crystal & space group & observed & functional & volume [Å³/atom] \\
\hline
Cs2Li4UO6 & P-3m1 & - & MACE-MPA-0 (machine-learned potential) & 15 \\
rhombohedral VNb2Mo4 & No. 160 & - & GGA-PBEsol & 16 \\
tetragonal Nb2IrGe2 & No. 127 & - & GGA-PBEsol & 16 \\
BeCu2HfTe4 & I-4 & - & PET-MAD-S 1.6 (machine-learned potential) & 27 \\
tetragonal FeRu2 & No. 139 & - & GGA-PBEsol & 13 \\
CsRb3Pt2Sb4 & Amm2 & - & GGA-PBEsol & 35 \\
Pb2ZnOsO6 & I4/m & - & GGA-PBEsol & 12 \\
tetragonal Ti3Cu4 & No. 139 & volume 13.86 Å³/atom (diffraction) & r²SCAN & 14 \\